{"formula": "NiCoMg", "sg": "Amm2", "xc": "DFT (r2SCAN)", "maximum local moment m_max [μB]": 1.86, "spontaneous magnetization [T]": 0.59, "Fermi-level spin polarization magnitude [%]": 42, "FM stabilisation energy against the most favourable competing order [meV per magnetic atom]": 20}
{"formula": "kagome-staircase V₂Ni₃O₈", "xc": "r2SCAN+rVV10", "maximum local moment m_max [μB]": 1.60, "spontaneous magnetization [T]": 0.00, "FM stabilisation energy against the most favourable competing order [meV per magnetic atom]": -2, "lab value": "ordered moment 2.4 μB (single crystal, for Ni, 0.1 K, single-crystal neutron diffraction)"}